monoclinic Ca2CoC2N2 [No. 15], Cu(Co) center, on 1 of 4 sublattice sites by HSE06 → near-Fermi-level density of states (DOS, window half-width ≈ 0.4 eV) 0.114 states/eV per atom
L10 CoPt [P4/mmm] by PBEsol → near-Fermi-level density of states (DOS, window half-width ≈ 0.4 eV) 1.171 states/eV per atom, spin polarisation near the Fermi level -53.82 %, largest single-site spin moment (m_max) 1.864 μB [measured: ordered moment 1.7 μB (for Co, on a powder)]
tetragonal MnAu2Ag [No. 119], Pd(Ag) center, on 1 of 9 sublattice sites by r2SCAN → near-Fermi-level density of states (DOS, window half-width ≈ 0.4 eV) 0.326 states/eV per atom, spin polarisation near the Fermi level -19.45 %, net spin magnetization integrated over the cell 40.27 μB, largest single-site spin moment (m_max) 4.400 μB
NiB [Cmcm], Li substituting for Ni, 1 in 12 by MS-B86bl → near-Fermi-level density of states (DOS, window half-width ≈ 0.4 eV) 0.306 states/eV per atom
monoclinic NbTi2SnS8 [No. 5] by v2-sregTM → near-Fermi-level density of states (DOS, window half-width ≈ 0.4 eV) 0.347 states/eV per atom
RhPtPdSn [Pmmm] by r2SCAN+SOC → near-Fermi-level density of states (DOS, window half-width ≈ 0.4 eV) 0.743 states/eV per atom
rhombohedral Mg9LaY2 [No. 166], Ba(La) center, on 1 of 4 sublattice sites by r2SCAN+SOC → near-Fermi-level density of states (DOS, window half-width ≈ 0.4 eV) 0.801 states/eV per atom
tetragonal CaCuO2 [No. 123], Cd(Cu) center, doped with 25% cadmium by PBEsol → near-Fermi-level density of states (DOS, window half-width ≈ 0.4 eV) 0.140 states/eV per atom